DFT results

| Formula | Symmetry | System | Method | Calculated bandgap energy [eV] | measured |
|---|---|---|---|---|---|
| Ga7AlP3As5 | Cm, #8 | +1.5% strain applied along the [001] axis | LDA | 0.55 | - |
| YSc2InN4 | P2/m, #10 | strained +3% in shear between [100] and [010] | r2SCAN+D3(BJ) | 1.14 | - |
| Al2SiGeO7 | Cm | - | r2SCAN | 4.46 | - |
| Ga5P2As3 | Cm | +4.5% uniaxial strain along [100] | GLLB-SC | 1.21 | unstrained GaAs0.6P0.4 (alloy, F-43m): band gap = 1.91 eV (300 K) |
| MoWN2 | P-6m2, #187 | - | PBEsol | 0.00 | - |
| zincblende SiGe | F-43m, #216 | at 4 GPa | GW (G0W0@PBE) | 0.94 | Si0.5Ge0.5 (alloy, amorphous): optical gap = 1.45 eV (film, hydrogenated a-Si,Ge:H, about 50 at.% Ge, glow discharge, Tauc plot) |
| Pb2SSe | Fd-3m, #227 | - | PBE | 0.45 | PbS0.5Se0.5 (alloy, Fm-3m): band gap = 0.33 eV (300 K) |
| RuCoPdNi | Pmmm | - | PBEsol | 0.00 | - |